First-principles data

At the DFT (r2SCAN) level, Sc4InN5 (space group Immm) shows a harmonic mean of the directional hole effective masses of 0.482 m_0, a GH of 145.5 GPa, a Young's modulus E in the Hill approximation of 353.3 GPa, a VRH Poisson's ratio of 0.214 and a longitudinal sound velocity vl (polycrystalline) of 8.801 km s⁻¹.
At the DFT (r2SCAN) level, Ge5SiC2 (space group R3m) shows a cell volume per atom of 16.8 Å³/atom.
According to M08-SO, Al2BP2As (space group I-4m2) (ε_[100] = +2%, uniaxial) has a theoretical bandgap of 3.52 eV.
At the optB88-vdW level, the hafnium iridium germanide HfIrGe (space group P-6m2) shows a lowest zone-centre optic mode frequency (negative when imaginary) of 90.69 cm-1.
In experiments on unstrained ZnO (adamantine, P63mc), the band gap is 3.3 eV (300 K). At the DFT (r2SCAN) level, B4 ZnO (ε_[11-20] = +2%, uniaxial) shows a theoretical Eg^dir of 1.212 eV.
At the DFT-PBEsol level, BeZnCd2S2Se2 (space group Pm) shows an electron effective mass of 0.15 m_0.
At the MACE-MPA-0 (machine-learned potential) level, intermetallic Ir3Pd (space group R-3m) shows an E_f of 0.04 eV per atom.
At the PET-OMAD-S (machine-learned potential) level, intermetallic Ca3Mg3In2 (space group P-62m) shows a GH of 14.29 GPa, a Young's modulus E in the Hill approximation of 36.92 GPa, an elastic modulus C11 of 53.76 GPa, an elastic modulus C12 of 16.74 GPa, an elastic modulus C13 of 26.59 GPa and an elastic modulus C33 of 29.00 GPa.
At the MACE-MPA-0 (machine-learned potential) level, the zinc lead fluoride ZnPbF6 (space group R-3) (ε_[1-100] = +1%, uniaxial) (remark: without LO-TO splitting) shows a highest Γ-point phonon frequency of 499 cm-1.
At the PET-OMat-S (machine-learned potential) level, Nb2Pd (space group I4/mcm) shows an E_f of -0.06 eV per atom.
According to DFT (r2SCAN), MgTiN2 (space group R-3m) (+3% biaxial strain in the (0001) plane, other dimensions held) has an energy difference ΔE with respect to the unstrained lattice of 30.45 meV/atom and a mean in-plane stress σ∥ (positive = tensile) of 16.00 GPa.
At the DFT-PBEsol level, CrWCl4F2 (space group P-1) shows a mean bond length at the Cl site for 2-fold coordination of 2.383 Å.
According to PET-MAD-S 1.6 (machine-learned potential), the titanium vanadium aluminum carbide Ti3V3Al2C4 (space group P-3m1) has a bulk modulus B of 159 GPa.
At the DFT (r2SCAN) level, intermetallic BaPt2Zn2 (space group I4/mmm) (at 2 GPa) shows a lowest zone-centre optic mode frequency (negative when imaginary) of 63.15 cm-1.
According to TM, RbCsAg4P2 (space group I-4m2) has a harmonic mean of the directional hole effective masses of 0.304 m_0.
According to DFT (r2SCAN), GaAsO3 (space group R3m) has a harmonic mean of the directional hole effective masses of 1.616 m_0.
According to hybrid DFT (HSE06), the barium copper germanide BaCuGe3 (space group I4mm) has a theoretical bandgap of 0.00 eV.
At the DFT (r2SCAN) level, GeBiO2I (space group I4mm) shows a cell volume per atom of 20.7 Å³/atom.
According to DFT-PBEsol, intermetallic Ti2RuAl3 (space group P3m1) (remark: without LO-TO splitting) has a highest Γ-point phonon frequency of 349 cm-1.
According to hybrid DFT (HSE06), the hafnium nitride Hf2N (space group R-3m) has a D(E) averaged from about 0.2 eV below to about 0.2 eV above EF of 0.599 states/eV per atom and a mean carrier speed at the Fermi energy of 4.582 10⁵ m/s.
As measured, unstrained CuI (F-43m) has a band gap of 2.95 eV (298 K). At the DFT (LDA) level, the copper iodide CuI (space group F-43m) (cell parameters taken from CuAt) shows a theoretical bandgap of 0.86 eV.
According to DFT (r2SCAN), the calcium magnesium sulfide CaMgS2 (space group Cmcm) has a cell volume per atom of 22.3 Å³/atom.
According to DFT-PBEsol, Fe2BiSbO8 (space group Immm) (+0.8% uniaxial strain along [100]) has a magnetization M of 0.00 μB/atom.
As measured, InSb (F-43m) has a thermal conductivity of 0.17 W/(cm K) (cubic, 300 K). According to DFT (r2SCAN), zinc-blende InSb has a directionally averaged lattice thermal conductivity κL at 300 K of 15.58 W/(m·K) and an orientation-averaged phonon thermal conductivity at 300 K for isotopically pure material of 15.68 W/(m·K).
According to DFT (LDA), AgSbS (space group C2/m) (at 6 GPa) (remark: without LO-TO splitting) has a highest Γ-point phonon frequency of 275 cm-1.
According to SG4, Zn2Hg2SeTe3 (space group P3m1) (-2.4% biaxial strain in the (10-10) plane) has a lowest zone-centre optic mode frequency (negative when imaginary) of 15.89 cm-1.
According to DFT (r2SCAN), the beryllium mercury sulfide BeHg3S4 (space group I-42m) has an electron effective mass of 0.11 m_0.
At the DFT-PBEsol level, LaGeN2F (space group Cmcm) (-2.4% [100] uniaxial strain, lateral dimensions fixed) shows an energy difference ΔE with respect to the unstrained lattice of 3.564 meV/atom and a σ_uniaxial (tensile > 0) of -3.164 GPa.
Measurements on unstrained NaCoO2 (alpha, three-layer hexagonal cell, R-3m) find a highest zone-centre phonon of 586.4 cm⁻¹ (powder, 300 K, Raman). At the DFT-PBEsol level, O3-NaCoO2 (space group R-3m) (-2% biaxial strain in the (0001) plane) (remark: without LO-TO splitting) shows a highest Γ-point phonon frequency of 594 cm-1.
At the MACE-MPA-0 (machine-learned potential) level, the cesium sodium molybdenum chloride CsNaMoCl6 (space group P312) (biaxial ε∥ = +2.4%, (0001) plane) (remark: without LO-TO splitting) shows a highest Γ-point phonon frequency of 303 cm-1.
When unstrained SiO2 (quartz, P3121) is measured, the band gap is 9.0 eV (approximate). According to DFT-PBEsol, orthorhombic tridymite (SiO2) (space group C2221) (-0.5% biaxial strain in the (001) plane) has a theoretical bandgap of 5.60 eV.
According to DFT (LDA), Li2ClI (space group I-42d) (biaxial ε∥ = +1.5%, (001) plane) has a cell volume per atom of 24.9 Å³/atom.